DFT results

GFN1-xTB (tight binding) gives ordered Sn₀.₁₂₅Si₀.₈₇₅ (space group #215) a G_Hill of 39.37 GPa, a Hill Young's modulus E_H of 102.3 GPa, a C11 of 124.4 GPa, a C12 of 65.60 GPa, a C44 of 47.89 GPa and a Voigt-Reuss-Hill Poisson ratio ν_VRH of 0.300. SevenNet-l3i5+D3(BJ) (machine-learned potential) gives ordered In₀.₄Ga₀.₆Sb₀.₂As₀.₈ (space group #160) a G_Hill of 21.87 GPa, a Hill Young's modulus E_H of 58.05 GPa, a C11 of 86.47 GPa, a C12 of 39.25 GPa, a C13 of 38.88 GPa and a C33 of 96.20 GPa. PET-OMat-S (machine-learned potential) gives N₂SiZn (space group #156) a G_Hill of 89.97 GPa, a Hill Young's modulus E_H of 227.7 GPa, a C11 of 291.2 GPa, a C12 of 109.7 GPa, a C13 of 75.36 GPa and a C33 of 352.6 GPa. DFT-PBE gives ZrSiS (space group P4/nmm) a G_Hill of 85.81 GPa, a Hill Young's modulus E_H of 209.8 GPa, a C11 of 250.4 GPa, a C12 of 74.49 GPa, a C13 of 77.14 GPa and a C33 of 186.0 GPa. SevenNet-l3i5 (machine-learned potential) predicts that Pb2TiSnO6 (space group P4/mmm) has a G_Hill of 78.86 GPa, a Hill Young's modulus E_H of 201.9 GPa, a C11 of 261.6 GPa, a C12 of 93.14 GPa, a C13 of 98.63 GPa and a C33 of 274.6 GPa. SevenNet-0 (machine-learned potential) gives Al₃As₂Sb (space group #8) a G_Hill of 25.29 GPa, a Hill Young's modulus E_H of 66.58 GPa, a Voigt-Reuss-Hill Poisson ratio ν_VRH of 0.316, a Vickers hardness (empirical model) of 3.819 GPa, a v_L (polycrystal) of 4.954 km s⁻¹ and a polycrystalline transverse sound velocity of 2.569 km s⁻¹. DFT-PBEsol predicts that ClPSnSr (space group #160) has a G_Hill of 14.50 GPa, a Hill Young's modulus E_H of 36.16 GPa, a C11 of 64.40 GPa, a C12 of 17.34 GPa and a C13 of 13.86 GPa. PET-OMat-S (machine-learned potential) predicts that Ni₂PtSi₄V (space group #6) has a G_Hill of 46.43 GPa, a Hill Young's modulus E_H of 126.9 GPa, a Voigt-Reuss-Hill Poisson ratio ν_VRH of 0.366, a v_L (polycrystal) of 5.575 km s⁻¹, a polycrystalline transverse sound velocity of 2.560 km s⁻¹ and a Θ_D (elastic) of 356.9 K. PET-OMat-S (machine-learned potential) predicts that t-HfO₂ has a G_Hill of 55.30 GPa, a Hill Young's modulus E_H of 150.3 GPa, a C11 of 366.8 GPa, a C12 of 224.5 GPa, a C13 of 54.74 GPa and a C33 of 270.0 GPa. In the lab, HfO2 (P21/c) shows a shear modulus of 109.2 GPa (powder, sonic resonance at room temperature). In the lab, HfO2 (monoclinic, P21/c) shows a Young's modulus of 240 GPa (298 K). PET-MAD-S 1.6 (machine-learned potential) predicts that alpha-N₄Si₃ has a G_Hill of 137.8 GPa, a Hill Young's modulus E_H of 343.3 GPa, a C11 of 407.4 GPa, a C12 of 134.4 GPa, a C13 of 122.3 GPa and a C33 of 449.0 GPa. Experiment gives it a Young's modulus of 320 GPa (α, ceramic). Experiment gives N4Si3 (phase not stated) a shear modulus of 123 GPa (ceramic, hot-pressed). DFT-PBE gives HfPtS₂Se₂ (space group #44) a G_Hill of 19.17 GPa, a Hill Young's modulus E_H of 48.98 GPa, a Voigt-Reuss-Hill Poisson ratio ν_VRH of 0.277, a v_L (polycrystal) of 2.953 km s⁻¹ and a polycrystalline transverse sound velocity of 1.639 km s⁻¹. SevenNet-0 (machine-learned potential) predicts that LaAs (space group P63/mmc) (started as NiAs type) has a G_Hill of 25.35 GPa, a Hill Young's modulus E_H of 66.46 GPa and a total energy with respect to the NaCl-type structure of 120.0 meV atom⁻¹. DFT-PBEsol predicts that B2 RuSi (same cell size and shape as AlRu) has a G_Hill of 82.55 GPa, a Hill Young's modulus E_H of 217.4 GPa, a C11 of 414.6 GPa, a C12 of 89.18 GPa and a C44 of 50.48 GPa. DFT-PBE predicts that ordered BaSe₀.₇₅S₀.₂₅ (space group #221) has a G_Hill of 21.91 GPa, a Hill Young's modulus E_H of 54.95 GPa, a C11 of 82.24 GPa, a C12 of 14.72 GPa and a C44 of 16.29 GPa. GFN1-xTB (tight binding) predicts that Ga₄N₃Sb (space group #215) has a G_Hill of 30.83 GPa, a Hill Young's modulus E_H of 81.78 GPa, a C11 of 108.9 GPa, a C12 of 63.23 GPa and a C44 of 37.69 GPa. PET-OMat-S (machine-learned potential) predicts that C₃SiZr₂ (space group #8) has a G_Hill of 92.41 GPa, a Hill Young's modulus E_H of 234.8 GPa, a Voigt-Reuss-Hill Poisson ratio ν_VRH of 0.270, a v_L (polycrystal) of 7.299 km s⁻¹, a polycrystalline transverse sound velocity of 4.095 km s⁻¹ and a Θ_D (elastic) of 586.4 K. MACE-MPA-0 (machine-learned potential) predicts that ordered Hf₀.₂₅Zr₀.₂₅Ti₀.₅N (space group #67) has a G_Hill of 130.4 GPa, a Hill Young's modulus E_H of 334.7 GPa, a highest Γ-point phonon frequency of the simulation cell of 593.1 cm^-1, a relative energy vs. I-4m2 ordering of -8.588 meV atom⁻¹, a Voigt-Reuss-Hill Poisson ratio ν_VRH of 0.284 and a v_L (polycrystal) of 7.323 km s⁻¹. PET-OMat-S (machine-learned potential) predicts that GaLiSe₂ (space group #122) has a G_Hill of 18.51 GPa, a Hill Young's modulus E_H of 47.31 GPa, a C11 of 51.92 GPa, a C12 of 23.36 GPa, a C13 of 29.39 GPa and a C33 of 51.86 GPa. PET-OMAD-S (machine-learned potential) gives ZrSiC2 (space group P3m1) a G_Hill of 31.76 GPa, a Hill Young's modulus E_H of 89.44 GPa, a C11 of 278.5 GPa, a C12 of 94.30 GPa, a C13 of 99.83 GPa and a C33 of 320.1 GPa. PET-MAD-S 1.6 (machine-learned potential) gives ordered AlAs₀.₂₅Sb₀.₇₅ (space group #156) a G_Hill of 29.70 GPa, a Hill Young's modulus E_H of 75.52 GPa, a C11 of 97.09 GPa, a C12 of 37.72 GPa, a C13 of 27.40 GPa and a C33 of 116.8 GPa. PET-OMAD-S (machine-learned potential) predicts that Ti3V3GaGe (space group R3) has a G_Hill of 49.69 GPa, a Hill Young's modulus E_H of 133.0 GPa, a C11 of 202.9 GPa, a C12 of 101.4 GPa, a C13 of 110.0 GPa and a C33 of 188.9 GPa. SevenNet-0 (machine-learned potential) predicts that AsEuNSn (space group #156) has a G_Hill of 5.09 GPa, a Hill Young's modulus E_H of 14.78 GPa, a C11 of 48.60 GPa, a C12 of 43.56 GPa, a C13 of 57.50 GPa and a C33 of 128.7 GPa. DFT-r2SCAN gives AlGa₂P₂Sb (space group #156) a G_Hill of 45.69 GPa, a Hill Young's modulus E_H of 113.9 GPa, a C11 of 143.2 GPa, a C12 of 43.47 GPa and a C13 of 36.01 GPa. EAM (force field) gives gamma′-Co₃Ta a G_Hill of 81.36 GPa, a Hill Young's modulus E_H of 217.8 GPa, a C11 of 289.9 GPa, a C12 of 193.0 GPa, a C44 of 115.2 GPa and a Voigt-Reuss-Hill Poisson ratio ν_VRH of 0.339. SevenNet-0 (machine-learned potential) predicts that ordered W₀.₅Mo₀.₅O₃ (space group #4) has a G_Hill of 44.32 GPa, a Hill Young's modulus E_H of 103.2 GPa, a Voigt-Reuss-Hill Poisson ratio ν_VRH of 0.164, a v_L (polycrystal) of 4.522 km s⁻¹, a polycrystalline transverse sound velocity of 2.867 km s⁻¹ and a Θ_D (elastic) of 385.3 K. PET-OMat-S (machine-learned potential) gives NaLaBiI (space group P4/mmm) a G_Hill of 16.01 GPa, a Hill Young's modulus E_H of 40.89 GPa, a C11 of 55.71 GPa, a C12 of 31.47 GPa, a C13 of 10.66 GPa and a C33 of 60.07 GPa. MACE-MPA-0 (machine-learned potential) predicts that CoNiSn₄ (space group #129) has a G_Hill of 33.65 GPa, a Hill Young's modulus E_H of 88.71 GPa, a C11 of 125.5 GPa, a C12 of 73.15 GPa, a C13 of 46.69 GPa and a C33 of 147.8 GPa. GFN1-xTB (tight binding) predicts that ordered Ge₀.₇₅Sn₀.₂₅ (space group #115) has a G_Hill of 27.33 GPa, a Hill Young's modulus E_H of 72.42 GPa, a C11 of 107.3 GPa, a C12 of 44.70 GPa, a C13 of 55.76 GPa and a C33 of 93.86 GPa. DFT-r2SCAN predicts that RuAl2 (space group Fddd) has a G_Hill of 115.1 GPa, a Hill Young's modulus E_H of 285.6 GPa, a Voigt-Reuss-Hill Poisson ratio ν_VRH of 0.241, a v_L (polycrystal) of 7.350 km s⁻¹ and a polycrystalline transverse sound velocity of 4.293 km s⁻¹. MACE-MPA-0+D3(BJ) (machine-learned potential) gives Ga2Al3P2As3 (space group R3m) a G_Hill of 38.32 GPa, a Hill Young's modulus E_H of 100.2 GPa, a C11 of 147.0 GPa, a C12 of 62.30 GPa, a C13 of 51.66 GPa and a C33 of 157.7 GPa. SevenNet-0 (machine-learned potential) predicts that NbO₆Ru₂Sr (space group #225) has a G_Hill of 26.72 GPa, a Hill Young's modulus E_H of 76.62 GPa, a C11 of 267.0 GPa, a C12 of 155.2 GPa and a C44 of 15.50 GPa. PET-OMat-S (machine-learned potential) predicts that ClCr₂N (space group #156) has a G_Hill of 31.94 GPa, a Hill Young's modulus E_H of 81.74 GPa, a C11 of 163.9 GPa, a C12 of 106.9 GPa, a C13 of 10.43 GPa and a C33 of 70.51 GPa.